Simulation summary

Within TASK, NaMnBi (space group No. 129) is found to have a calculated smallest direct gap of 1.621 eV.
Within HSE06@PBE, GeSb2SeTe3 (space group Cm) (-2% biaxial strain in the (010) plane) (remark: doubtful: the gap is so narrow that the bands may be crossed or inverted) is found to have a calculated smallest direct gap of 0.153 eV.
LaLu2NbO7 (space group No. 63) was studied in PBE, where its calculated smallest direct gap equals 3.023 eV.
Ba2HfO4 (space group No. 139) was studied in PBEsol, where its calculated smallest direct gap equals 3.536 eV.
Within PBE, MgZn2HgSe4 (space group Pmm2) (-1% biaxial strain in the (001) plane) is found to have a calculated smallest direct gap of 0.648 eV.
hexagonal WO3 (space group No. 191) (external pressure of 10 GPa) was studied in PBEsol, where its calculated smallest direct gap equals 1.327 eV. In experiments on WO3 (P21/c) at ambient pressure, the smallest direct gap is 3.5 eV (direct optical gap, photoelectrochemical).
wurtzite BP was studied in PBE, where its calculated smallest direct gap equals 2.773 eV. As measured, BP (F-43m) has a smallest direct gap of 4.25 eV (film, photo- and electroreflectance).
HfZrS4 (space group No. 10) ((100) biaxial strain, ε = +1%) was studied in PBE0@PBE, where its calculated smallest direct gap equals 2.539 eV.
ZrS2 (space group No. 60) was studied in HSE06@PBE, where its calculated smallest direct gap equals 1.670 eV.
CdZnSe2 (space group No. 156) was studied in PBEsol, where its calculated smallest direct gap equals 0.662 eV. In experiments on CdZnSe2 (alloy, F-43m), the band gap is 2.1 eV (experimental value quoted from Adachi's 2009 compilation).
Within HSE06@PBE, HfZrO4 (space group No. 115) (biaxially strained by -2.25% in the (001) plane, cell otherwise fixed) is found to have a calculated smallest direct gap of 6.472 eV.
Sr2SeCl2 (space group Ibam) was studied in HSE06@PBE, where its calculated smallest direct gap equals 3.732 eV.
SrPbTi2O6 (space group No. 121) (+2% axial strain in the [001] direction) was studied in PBE, where its calculated smallest direct gap equals 1.979 eV.
AgScF4 (space group No. 123) (external pressure of 4 GPa) was studied in LDA, where its calculated smallest direct gap equals 2.043 eV.
Within GFN1-xTB (tight binding), Mo4S7Se (space group No. 156) (remark: doubtful: it relaxed to a cell whose proportions differ from the given one's by over 8%) is found to have a calculated smallest direct gap of 0.741 eV.
Within HSEsol, Ge5SSeTe3 (space group No. 8) (+3% axial strain in the [010] direction) is found to have a calculated smallest direct gap of 0.897 eV.